DFT results

* CuO (P42/mmc), (101) surface, 12.6 Å film: PBEsol N(E) within ~0.2 eV of EF 0.595 states/eV per atom
* MgZnTe2 (P-4m2), As substituting for Te, 1 in 16: PBEsol substitutional energy 1.6 eV
* WGeSi (001) (C2/m), 12.2 Å film: PBE workfunction 4.8 eV
* ordered AlP0.2As0.8 (I-4), neutral missing Al atom (V_Al) (next to 4 As), 30-atom cell: r²SCAN (remark: doubtful: the moment doesn't fit the electron count, so bands are partly filled on this k-mesh) total spin magnetic moment of the cell 2.864 μ_B, highest spin magnetic moment among all atomic sites 0.257 μ_B
* CO2 (P6_222): r²SCAN calculated band gap 7.0 eV
* InAlN2 (R3m), (11-20) surface, 8.3 Å film: PBEsol mean nearest-neighbor separation 1.914 Å, slab thickness between the outermost nuclei 7.014 Å, minimum atomic pair distance r_min 1.809 Å
* ScGa3O6 (Cm), neutral missing Ga atom (V_Ga) (site 2 of 3), 30-atom cell: PBE total spin magnetic moment of the cell 3 μ_B, highest spin magnetic moment among all atomic sites 0.384 μ_B
* α-GeTe: PET-MAD-S 1.6 (machine-learned potential) volume 28 Å³ per atom; vs experiment: GeTe (Fm-3m): volume = 27.27 Å³/atom (diffraction)
* TaNbW5Mo (R3m), neutral missing W atom (V_W) (next to 1 Mo, 1 Nb, 3 Ta and 9 W), 32-atom cell, from the pure elements: optB88-vdW (remark: doubtful: it includes the strain energy of another functional's geometry) formation energy E_f 3.4 eV
* Pd3Ni (C2/c), (001) surface, 8.8 Å film: LDA (remark: doubtful: it includes the strain energy of another functional's geometry) surface energy σ 1.9 J/m2
* Mn2Sb (100) (P4/nmm), 3.9 Å film: PBEsol (remark: not the ground state) workfunction 4.2 eV
* MgAl (10-10) (R-3m), 5.3 Å film: PBEsol surface energy σ 0.8 J/m2
* GaInO3 (R32): r²SCAN density 6.884 g/cm^3, mean nearest-neighbor separation 2.031 Å, lattice parameter a 5.280 Å, lattice constant c 13.94 Å, average distance d_avg from In to the 6 nearest atoms 2.184 Å
* HfZrMo2S8 (Pm): r2SCAN+D3(BJ) formation energy -1.3 eV/atom
* La2Mn3AuSi4 (C222), Zn on the Mn site (Zn_Mn) (site 3 of 3), 1 in 9: LDA lattice parameter a 5.719 Å, length of lattice vector b 5.740 Å, lattice constant c 10.22 Å, average of the 4 shortest interatomic distances from the doping site 2.431 Å, volumetric strain based on volume per atom 0.243 %
* ScAgCdAl (110) (F-43m), 9.4 Å film: PBEsol workfunction 4.2 eV
* Zn4Sn3GeO12 (Cm): PBE (remark: doubtful: the cell and its end members may not have kept one structure) energy relative to the composition-weighted average of ZnGeO3 and ZnSnO3 in their Ibam forms 3.712 meV/atom
* Y2Sc3N5 (Immm): PBE (remark: doubtful: the gap is so narrow that the bands may be crossed or inverted) calculated band gap 0.1 eV
* RuCoSi2 (P2_1): PBEsol volume 12 Å³ per atom
* Y6GaB2Pb (P4/mmm): PBE N(E) within ~0.4 eV of EF 0.574 states/eV per atom
* alpha-quartz SiO2: non-SCC DFTB (tight binding) volume 12 Å³ per atom; vs experiment: volume = 12.55 Å³/atom (diffraction)
* tetragonal LaOCl, S on the Cl site (S_Cl), 1 in 16: PBEsol total spin magnetic moment of the cell 1 μ_B, highest spin magnetic moment among all atomic sites 0.626 μ_B
* Sn2S3Te (P3m1): r2SCAN+D3(BJ) lattice parameter a 3.761 Å, lattice constant c 12.29 Å
* Ga3PBi2 (100) (Imm2), 4.2 Å film: LDA calculated band gap 1.0 eV
* Co2NiSi6 (I4/mmm), Pt on the Ni site (Pt_Ni), 1 in 5: PBE N(E) within ~0.4 eV of EF 0.253 states/eV per atom
* o-ZrRuP (001), 3.6 Å film: PBEsol workfunction 3.4 eV
* CdMnTi2O6 (Pc), Al on the Cd site (Al_Cd), 1 in 4: PBEsol (remark: not the ground state; doubtful: the moment doesn't fit the electron count, so bands are partly filled on this k-mesh) calculated max. energy gap near EF 0.790 eV, calculated electronic gap between occupied and empty levels 0.000 eV
* Cu2O (Pn-3m), (111) surface, 7.5 Å film: PBEsol electron affinity (EA) 4.4 eV; vs experiment: Cu2O (cuprite, Pn-3m): electron affinity = 3.3 eV (approximate)
* ordered Hf0.5Ti0.5O2 (Cm), Nb on the Ti site (Nb_Ti) (6-fold site), 1 in 8: r²SCAN (remark: doubtful: it includes the strain energy of another functional's geometry) substitutional energy 1.5 eV
* Fe6SSe5 (Pm), two-dimensional structure, 2 layers: rev-vdW-DF2 (remark: doubtful) workfunction 4.7 eV
* Ge2CO2 (I-4m2): PBE+D3(BJ) volume 12 Å³ per atom
* ordered Si0.875Ge0.125 (P-43m), neutral missing Ge atom (V_Ge), 32-atom cell, Si-rich: PET-MAD-S 1.6 (machine-learned potential) formation energy E_f 4.1 eV